{"compound": "ZnSbO3", "space_group": "R3, rhombohedral", "method": "r2SCAN+rVV10", "volume [A^3/atom]": 11.7}
{"compound": "FeAlSi", "space_group": "I4mm", "method": "DFT (r2SCAN)", "remark": "the magnetic order is undecided", "largest site-resolved magnetic moment [μB]": 1.31, "magnetization [T]": 0.00, "Fermi-level spin polarization magnitude [%]": 0.00, "energy by which FM order is favored over the best competing order [meV per magnetic atom]": -4}
{"compound": "BaRhF5", "space_group": "C2/c, monoclinic", "method": "a learned potential, harmonic, on a structure that the potential relaxed and DFT didn't", "wavenumber of the lowest-lying q = 0 optical phonon computed with an ML potential (negative for an unstable mode) [cm⁻¹]": -16, "highest Γ-point phonon frequency without LO-TO splitting (machine-learning potential) [cm⁻¹]": 604, "lowest vibrational wavenumber among modes that double the unit cell (machine-learned force field, negative when imaginary) [cm⁻¹]": -19, "largest imaginary phonon frequency from a machine-learning potential (given as negative, 0 if none) [cm⁻¹]": -29, "MLIP maximum phonon frequency [cm⁻¹]": 645}
{"compound": "LaNi2SbAs", "space_group": "P4/nmm, tetragonal", "system": "(102) surface plane, spin-paired calculation", "method": "DFT (r2SCAN)", "specific surface energy [J/m²]": 1.04}
{"compound": "Ni5Ir", "space_group": "C2/m", "system": "(310) surface", "method": "RPA, on RPBE's structures", "CO adsorption energy E_ads calculated within the random-phase approximation (RPA) [eV]": -1.76}
{"compound": "Sc3Te4", "space_group": "R-3m, rhombohedral", "method": "r2SCAN+rVV10", "shear modulus of elasticity [GPa]": 22, "tensile modulus [GPa]": 55}
{"compound": "BiCu3S3", "space_group": "P212121", "method": "r2SCAN+rVV10", "volume [A^3/atom]": 18.6, "experimental value": "volume = 19.26 Å³/atom (diffraction)"}
{"compound": "ZnHfN2", "space_group": "P3m1, trigonal", "system": "neutral N vacancy defect", "method": "DFT (r2SCAN)", "change in net magnetic moment per vacancy [μB]": 0.00}
{"compound": "CaMg28Cd2ZnO32", "space_group": "I4/mmm, tetragonal", "method": "r2SCANh", "theoretical band gap [eV]": 4.67}
{"compound": "Nb3C2", "space_group": "R-3m, rhombohedral", "method": "DFT (r2SCAN)", "density [g/cm3]": 7.75, "decomposition energy (negative if stable) [meV per atom]": 16, "crystal binding energy relative to isolated atoms [eV/atom]": 7.54, "density of states at the Fermi level [per eV per atom]": 0.34}
{"compound": "Zr36H", "space_group": "P3m1, trigonal", "system": "spin-paired calculation", "method": "DFT (r2SCAN)", "theoretical band gap [eV]": 0.00}
{"compound": "HfP4O12", "space_group": "Pbcn", "method": "DFT (r2SCAN)", "shear modulus of elasticity [GPa]": 18, "tensile modulus [GPa]": 36}